Calculations on YRb₃Br₆ (space group R-3) with DFT-PBEsol yield a cell volume per atom of 40 Å³ per atom.
With DFT-HSE06, we obtain for Ni₆YP₄ (space group P-6m2) a calculated VBM–CBM gap of 0.0 eV.
With DFT (LDA), we obtain for LiCu3 (space group Pm-3m) a calculated VBM–CBM gap of 0.0 eV.
With r2SCAN+rVV10, we obtain for AlHf₂N MAX phase a near-Fermi-level density of states (DOS, window half-width ≈ 0.2 eV) of 0.331 states/eV per atom.
Calculations on GeAs₂S₄ (space group R-3m) with rVV10 yield a formation enthalpy of -0.3 eV atom⁻¹.
Calculations on NiCoPt₂ (space group C2/m) with DFT-HSE06 yield a cell volume per atom of 14 Å³ per atom.
With DFT-PBEsol, we obtain for ZrBiCuS₄ (space group Imma) (remark: without LO-TO splitting) a top zone-centre optical mode of 343 cm⁻¹.
Calculations on ZnMg₃Cd₂S₆ (space group Cm) with GAM yield a calculated VBM–CBM gap of 2.4 eV.
Calculations on GaRuAl (space group Cmcm) with DFT-PBEsol (remark: doubtful: the average over energy may be far from the value at the Fermi level itself, and can even change the other way) yield a near-Fermi-level density of states (DOS, window half-width ≈ 0.2 eV) of 0.214 states/eV per atom.
Calculations on AgCaAs (space group F-43m) with DFT-PBEsol yield a cell volume per atom of 23 Å³ per atom. Measurements on AgCaAs (P-62m) find a volume of 21.32 Å³/atom (diffraction).
With DFT (LDA), we obtain for In₂BeSiN₄ (space group I-42m) a cell volume per atom of 11 Å³ per atom.
Calculations on InAl3Ga2N6 (space group Cm) with DFT-PBEsol yield a calculated VBM–CBM gap of 2.4 eV.
Calculations on GaAlFe₆Si₄ (space group I4/mmm) (+3% [001] uniaxial strain, lateral dimensions fixed) with DFT-r2SCAN yield a wavenumber of the lowest-lying optical phonon at the Brillouin zone centre (negative if imaginary) of 138.4 cm⁻¹.
With MACE-MPA-0 (machine-learned potential), we obtain for Mo₂Ta₂CN₃ (space group Pmm2) (remark: without LO-TO splitting) a top zone-centre optical mode of 553 cm⁻¹.
With WC, we obtain for Heusler InAu₂Ce (remark: doubtful: the average over energy may be far from the value at the Fermi level itself, and can even change the other way) a near-Fermi-level density of states (DOS, window half-width ≈ 0.2 eV) of 1.415 states/eV per atom.
Calculations on Sn3Ge3C2 (space group R3m) with DFT-r2SCAN yield a volumetric mass density of 6.386 g/cc, an average distance from each atom to its closest neighbor of 2.254 angstrom, an a-axis length of 3.207 angstrom, a c lattice constant of 52.36 angstrom and an average of the 4 shortest interatomic distances from the C site of 2.034 angstrom.
With DFT-HSE06, we obtain for BiMgO₃ (space group R-3) (-1% equibiaxial strain in (10-10)) a calculated VBM–CBM gap of 2.1 eV.
Calculations on CdAgPO₄ (space group I-4) with DFT-PBEsol yield a formation enthalpy of -1.5 eV atom⁻¹.
Calculations on Zn₃HgCd₂Se₆ (space group P3m1) with DFT-PBEsol yield a stiffness matrix element C33 of 102.3 GPa, a stiffness matrix element C44 of 17.13 GPa, a Poisson's ratio from the Hill-averaged bulk and shear moduli of 0.343, an isotropic aggregate V_P of 3.716 km s⁻¹, a shear sound speed (polycrystalline) of 1.816 km s⁻¹ and a θ_D from the mean sound velocity of 207.0 K.
Calculations on Zn₃FeTa₂ (space group R-3m) with MACE-MPA-0 (machine-learned potential) (remark: not the ground state) yield a stiffness matrix element C44 of 95.72 GPa, a highest Γ-point phonon frequency of the simulation cell of 316.3 cm⁻¹, a Poisson's ratio from the Hill-averaged bulk and shear moduli of 0.304, an isotropic aggregate V_P of 4.760 km s⁻¹, a shear sound speed (polycrystalline) of 2.528 km s⁻¹ and a θ_D from the mean sound velocity of 344.1 K.
With DFT (LDA), we obtain for MnCuYGe₂ (space group I-4m2) a near-Fermi-level density of states (DOS, window half-width ≈ 0.2 eV) of 0.597 states/eV per atom, a spin polarization near E_F of -11.20 % and a highest spin magnetic moment among all atomic sites of 2.498 Bohr magnetons.
With DFT-r2SCAN, we obtain for TiFeCoSi (space group F-43m) (+1.5% biaxial strain in the (001) plane, other dimensions held) an average distance from each atom to its closest neighbor of 2.484 angstrom, a minimum distance from Ti to its nearest neighbors of 2.484 angstrom and a maximum distance from Ti to its first-shell neighbors of 2.484 angstrom.
Calculations on W₃Ta (space group Immm) with DFT-PBEsol yield a shear sound speed (polycrystalline) of 2.649 km s⁻¹ and a θ_D from the mean sound velocity of 349.2 K.
Calculations on SnCs₂Cl₂I₂ (space group I4/mmm) (+1.6% equibiaxial strain in (100)) with DFT-r2SCAN yield a cell volume per atom of 44 Å³ per atom.
Calculations on BiLaRb₂S₄ (space group P2/m) with DFT (LDA) (remark: doubtful) yield a CBM effective mass of 0.40 m0.
Calculations on Zn₃Hg₂SSe₄ (space group R3m) (+3.6% equibiaxial strain in (11-20)) with vdW-DF-C09 yield a cell volume per atom of 25 Å³ per atom.
With DFT-HSE06, we obtain for In₂NaRbBr₄ (space group P2/m) a CBM effective mass of 0.42 m0.
Calculations on Al₂GaP₂Sb (space group I-4m2) (at p = 1 GPa) with DFT-r2SCAN (remark: without LO-TO splitting) yield a top zone-centre optical mode of 428 cm⁻¹.
Calculations on WZrS₄ (space group P2/m) with DFT-r2SCAN (remark: doubtful: it includes the strain energy of another functional's geometry) yield a formation enthalpy of -1.1 eV atom⁻¹.
With DFT-HSE06, we obtain for SnPbGe2Si8 (space group P1) a calculated lowest direct bandgap of 1.012 eV.
With HSE06+D3, we obtain for LaBrI₂ (space group Cmcm) (-3% equibiaxial strain in (010)) an a-axis length of 4.214 angstrom, a b of 14.40 angstrom, a c lattice constant of 9.642 angstrom, a volumetric mass density of 5.365 g/cc, an average distance from each atom to its closest neighbor of 3.104 angstrom and a minimum distance from I to its nearest neighbors of 3.268 angstrom.
With DFT-PBEsol, we obtain for NbPt (space group Amm2) (+0.5% uniaxial strain along [001]) a near-Fermi-level density of states (DOS, window half-width ≈ 0.2 eV) of 1.110 states/eV per atom, a ΔE vs. the undeformed cell of 0.344 meV atom⁻¹ and a uniaxial stress (+ tensile, − compressive) of 0.902 GPa.